Simulation summary

Ag2Hg2P2Se7S (P1) by r²SCAN -> enthalpy of formation -0.20 eV atom⁻¹
Ti3WZn2 (P4/mmm) by r²SCAN+D3(BJ)-ATM -> volume 15.4 Å^3/atom
orthorhombic TaZrMg (Cmme) by GGA-PBEsol -> density of states within about 0.2 eV of the Fermi energy 0.996 states/eV per atom, G_VRH 33.69 GPa, modulus of elasticity (Hill average) 89.49 GPa, intraband plasma frequency ωp (isotropic average) 4.124 eV, product of resistivity and electron mean free path, averaged over directions 12.19 10⁻¹⁶ Ω m², ν_VRH 0.328
tetragonal Pd2LaMgLi (I-4m2) by r²SCAN+SOC -> volume 20.4 Å^3/atom
triclinic Tl2MgSeSTe2 (P1) by GGA-PBEsol -> me* 0.06 m_e
YAlSi (P4/nmm) by PET-OMat-S (machine-learned potential) -> volume 19.6 Å^3/atom; vs experiment: YAlSi (Cmcm): volume = 19.57 Å³/atom (diffraction)
hexagonal AlPd2Sr (P63/mmc) by GGA-PBEsol -> frequency of the lowest Γ-point optical mode (negative values denote imaginary frequencies) 45.06 1/cm, ρab (phonon-limited, 300 K) 8.381 μΩ cm, c-axis ρe-ph at 300 K 21.68 μΩ cm, electron-phonon coupling constant λ 0.288, average distance an electron travels between collisions at 300 K 11.61 nm
tetragonal SnNi6V (P4/mmm) by BEEF-vdW -> computed band-gap energy 0.00 eV
W2AuPd3 (Pmm2), +0.8% uniaxial strain along [001] by CHGNet 0.3.0 (machine-learned potential) (remark: without LO-TO splitting) -> highest phonon wavenumber at q = 0 (without LO–TO splitting) 159 1/cm
rhombohedral Zn2Cd2SeTe3 (R3m) by PET-OMAD-S (machine-learned potential) -> C44 16.16 GPa, ν_VRH 0.329, polycrystalline longitudinal sound velocity 3.481 km/s, S-wave velocity of the polycrystalline material 1.758 km/s, Debye temperature from elastic constants 189.7 K
zinc-blende cadmium sulfide, +0.75% uniaxial strain along [111] by QSGW -> computed band-gap energy 2.62 eV; vs experiment: unstrained CdS (sphalerite, F-43m): band gap = 2.42 eV (298 K)
orthorhombic Rb2K2Cs4Se3S (Fmm2) by HISS -> compression modulus 15 GPa
cubic PdYLiSi (F-43m) by MACE-MPA-0 (machine-learned potential) (remark: without LO-TO splitting) -> highest phonon wavenumber at q = 0 (without LO–TO splitting) 397 1/cm
orthorhombic MnSr2O3 (Immm), +1% uniaxial strain along [010], other dimensions held by r²SCAN -> magnetic moment per atom 0.59 μB per atom
YTlSSe (P-6m2), -2.4% uniaxial strain along [0001] by r²SCAN (remark: without LO-TO splitting) -> highest phonon wavenumber at q = 0 (without LO–TO splitting) 283 1/cm
orthorhombic Co2Ca2BSi (Immm) by HSE (remark: without LO-TO splitting) -> highest phonon wavenumber at q = 0 (without LO–TO splitting) 813 1/cm